Computed values

[rev-vdW-DF2] Hf2Si in I4/mcm: volume = 18.5 A^3/atom
[rev-vdW-DF2] Mo2N in I41/amd (remark: has imaginary modes): volume = 12.0 A^3/atom [experiment: volume = 11.76 Å³/atom (diffraction)]
[rev-vdW-DF2] C49 HfSi2: volume = 16.3 A^3/atom [experiment: volume = 16.23 Å³/atom (diffraction)]
[rev-vdW-DF2] cuprite Cu2O: volume = 13.0 A^3/atom [experiment: volume = 12.96 Å³/atom (diffraction)]
[rev-vdW-DF2] L12 Ni3Si: volume = 10.7 A^3/atom
[rev-vdW-DF2] high-pressure orthorhombic WO2: volume = 11.0 A^3/atom [experiment: WO2 (P21/c): volume = 11.09 Å³/atom (diffraction)]
[rev-vdW-DF2] corundum V2O3 in R-3c (remark: open d shells are described poorly without a U): volume = 9.6 A^3/atom [experiment: volume = 9.86 Å³/atom (diffraction)]
[rev-vdW-DF2] B20 CoSi in P213: volume = 10.8 A^3/atom